Simulation summary

Experimentally, unstrained P3N5 (Imm2) has a volume of 9.25 Å³/atom (diffraction). PET-OMat-S (machine-learned potential) predicts that gamma-P3N5 in Imm2 (-2.4% biaxial strain in the (001) plane) has an atomic volume of 9 A^3/atom. r²SCAN+rVV10 predicts that ordered GeS0.5Se0.5 in R-3m has a min. optical phonon freq. at Γ (imag. as negative) of -123.7 cm-1.